DFT results

## ordered In₀.₅Al₀.₅P₀.₅As₀.₅ in No. 25
DFT-r2SCAN results
lattice parameter a: 4.070 angstrom
b-axis length: 4.097 angstrom
unit-cell edge length c: 5.794 angstrom
calculated density: 4.257 g/cc
mean nearest-neighbour distance: 2.455 angstrom
avg. distance from Al to its 4 NNs: 2.432 angstrom

## Sr₂TiNbO₆ in No. 87
SCAN results
density of states within about 0.4 eV of the Fermi energy: 0.214 states/eV per atom

## LiCuBr₂ in No. 115
PBE+D3(BJ) results
mean atomic volume: 21.9 Å3/atom

## VNiSi in F-43m, (110) surface, 9.6 Å film
DFT-PBEsol results
work function φ: 4.77 eV

## (001) TaMoO₄ surface in No. 14, d_slab = 9.9 Å
PET-MAD-S 1.6 (machine-learned potential) results
remark: doubtful: the cells may differ in a second way, such as a distortion that only some of them made, so their differences needn't come from the stated change
surface energy: 1.19 J/m2

## KPb₂ in No. 227
PET-OMat-S (machine-learned potential) results
mean atomic volume: 36.7 Å3/atom
measured: KPb2 (P63/mmc): volume = 34.44 Å³/atom (diffraction)

## Al₆AsP₂Sb₃ in No. 25
DFT-PBE results
mean atomic volume: 26.0 Å3/atom

## CoNiZrTiO₆ in No. 146
DFT-r2SCAN results
calculated band gap Eg: 0.00 eV

## TiO (titanium monoxide) in No. 189
PET-OMat-S (machine-learned potential) results
mean atomic volume: 10.5 Å3/atom
measured: TiO (Fm-3m): volume = 9.11 Å³/atom (diffraction)

## ordered GaTe₀.₅Se₀.₅ in No. 156, neutral gallium monovacancy (site 4 of 8), calculated in a cell of 48 atoms
PBE+D3(BJ) results
mean radial displacement of the defect's first coordination shell (positive outward): -0.363 angstrom
maximum host-atom displacement: 1.435 angstrom

## SnSTe in P3m1, sheet, 1 layer
DFT (LDA) results
remark: doubtful
work function φ: 5.68 eV

## wurtzite silicon carbide
DFT-PBEsol results
mean atomic volume: 10.4 Å3/atom
measured: volume = 10.34 Å³/atom (diffraction)

## CsInO₂ in No. 194, neutral oxygen monovacancy, 32-atom simulation cell, with respect to the elemental phases
PW91 results
remark: doubtful: it includes the strain energy of another functional's geometry
E_form: 4.36 eV

## ZrPtS2Se2 in Pm
PET-MAD-S 1.6+D3(BJ) (machine-learned potential) results
mean atomic volume: 22.2 Å3/atom

## Re₂₄Ti₅ in No. 217, neutral titanium monovacancy (next to 12 Re and 4 Ti), rhenium-rich, 29 atoms/cell
PET-MAD-S 1.6 (machine-learned potential) results
E_form: 3.47 eV

## Mg2ZnS3 in P-3m1, (11-20) surface, 9.1 Å film
PET-MAD-S 1.6 (machine-learned potential) results
surface energy: 0.94 J/m2